Crystal & Space group & System & Theory & Result & experiment \\
\hline
tetragonal ordered Zr₀.₅Hf₀.₅C & #123 & - & GGA-PBEsol & average DOS within approximately ±0.2 eV of the Fermi level 0.141 states/eV per atom; Voigt–Reuss–Hill shear modulus 180.1 GPa; Young's modulus (Voigt–Reuss–Hill average) 434.1 GPa; C11 477.9 GPa; C12 151.8 GPa; C13 106.4 GPa & - \\
trigonal CdZn₂Sb₂ & #164 & - & LDA & average DOS within approximately ±0.2 eV of the Fermi level 0.272 states/eV per atom & - \\
rock-salt YS & - & P = 0.5 GPa & GGA-PBEsol & average DOS within approximately ±0.2 eV of the Fermi level 0.434 states/eV per atom; average vF 9.068 10⁵ m/s; Voigt–Reuss–Hill shear modulus 50.33 GPa; Young's modulus (Voigt–Reuss–Hill average) 130.4 GPa; C11 269.1 GPa; C12 24.93 GPa & YS (Fm-3m): shear modulus = 48.9 GPa (from the elastic constants, on a single crystal); YS (Fm-3m) at ambient pressure: Young's modulus = 125.5 GPa (single crystal, isotropic average of ultrasonic single-crystal elastic constants), C11 = 250 GPa, C12 = 20 GPa \\
Hf3ZrN4 & Pm-3m & on the lattice of Hf3TiN4 & GGA-PBE & average DOS within approximately ±0.2 eV of the Fermi level 0.288 states/eV per atom & - \\
cubic Pd & #225 & (001)-plane biaxial strain: -2% & r²SCAN & average DOS within approximately ±0.2 eV of the Fermi level 1.994 states/eV per atom; average vF 2.994 10⁵ m/s; direction-averaged Drude plasma frequency 7.472 eV; Drude plasma frequency for light polarized in the basal plane 7.517 eV; free-carrier plasma energy in the c direction 7.382 eV; directionally averaged resistivity–mean free path product 4.170 10⁻¹⁶ Ω m² & unstrained Pd (Fm-3m): plasma energy = 6.5 eV (crystalline, Drude range up to 0.16 eV, damping 0.16 eV, optical), plasma energy = 6.5 eV (crystalline, Drude fit) \\
famatinite Cu₃SbS₄ & - & +2.25% shear, axes [110] and [001] & r²SCAN & average DOS within approximately ±0.2 eV of the Fermi level 0.144 states/eV per atom; strain energy 1.285 meV atom⁻¹; shear stress 0.939 GPa & - \\
hexagonal WSi & #187 & - & GGA-PBE & average DOS within approximately ±0.2 eV of the Fermi level 0.324 states/eV per atom; average vF 4.880 10⁵ m/s & - \\
cubic Rb & #229 & - & GGA-PBEsol & average DOS within approximately ±0.2 eV of the Fermi level 0.887 states/eV per atom; average vF 7.353 10⁵ m/s; Voigt–Reuss–Hill shear modulus 0.93 GPa; Young's modulus (Voigt–Reuss–Hill average) 2.53 GPa; C11 3.33 GPa; C12 2.80 GPa & shear modulus = 0.91 GPa (bcc, 298 K), Young's modulus = 2.35 GPa (bcc, 298 K), C11 = 2.96 GPa (bcc), C12 = 2.5 GPa (cubic, single crystal, 170 K) \\
TiP2 & P6/mmm & - & WC & average DOS within approximately ±0.2 eV of the Fermi level 0.768 states/eV per atom; average vF 5.098 10⁵ m/s & - \\
tetragonal ZrVN & #129 & - & r²SCAN & average DOS within approximately ±0.2 eV of the Fermi level 0.384 states/eV per atom; Voigt–Reuss–Hill shear modulus 146.4 GPa; Young's modulus (Voigt–Reuss–Hill average) 363.0 GPa; C11 405.4 GPa; C12 159.0 GPa; C13 129.5 GPa & - \\
gamma-TiAl & P4/mmm & -3% biaxial strain in the (001) plane & optB88-vdW & average DOS within approximately ±0.2 eV of the Fermi level 0.923 states/eV per atom; average vF 3.715 10⁵ m/s; direction-averaged Drude plasma frequency 5.147 eV; Drude plasma frequency for light polarized in the basal plane 5.293 eV; free-carrier plasma energy in the c direction 4.841 eV; directionally averaged resistivity–mean free path product 8.204 10⁻¹⁶ Ω m² & - \\
hexagonal NbPt & #194 & - & GGA-PBEsol & average DOS within approximately ±0.2 eV of the Fermi level 1.008 states/eV per atom; average vF 3.453 10⁵ m/s; direction-averaged Drude plasma frequency 4.719 eV; Drude plasma frequency for light polarized in the basal plane 4.735 eV; free-carrier plasma energy in the c direction 4.687 eV; directionally averaged resistivity–mean free path product 8.530 10⁻¹⁶ Ω m² & - \\